First-principles data

cubic perovskite CdCsCl3, (001) biaxial strain, ε = +3% / HSE06@PBE / calculated band-gap energy 2.84 eV [expt.: unstrained CdCsCl3 (P63/mmc): optical gap = 4.75 eV (optical absorption)]
In2ZrF6 (P-3m1), -3.6% biaxial strain in the (0001) plane, other dimensions held / HSE06 / calculated band-gap energy 4.01 eV
ScAl2N3 (I-4m2), +2% uniaxial strain along [001] / LDA / calculated band-gap energy 2.30 eV
W2CSi (Pmm2, No. 25) / HSE12+SOC / calculated band-gap energy 0.00 eV
Nb2HfC3 (P-3m1, No. 164) / HSE06 / calculated band-gap energy 0.00 eV
RbAu (Fm-3m), on the lattice of CsAu / LDA / calculated band-gap energy 1.94 eV
MoPd2 (Immm) / HSE06 / calculated band-gap energy 0.00 eV
HgMg3Se4 (P-43m) / HSE06 / calculated band-gap energy 2.31 eV
Mg6S5Se (C2/m) / HSE06 / calculated band-gap energy 3.53 eV
BiZnHf (I4/mmm, No. 139), same cell size and shape as TiZnBi / r2SCAN / calculated band-gap energy 0.00 eV
SrCaAuCu (Amm2) / HSE12 / calculated band-gap energy 0.00 eV
Sn3Pb3S2Se4 (C2), +1% biaxial strain in the (010) plane, other dimensions held / TPSSh / calculated band-gap energy 0.42 eV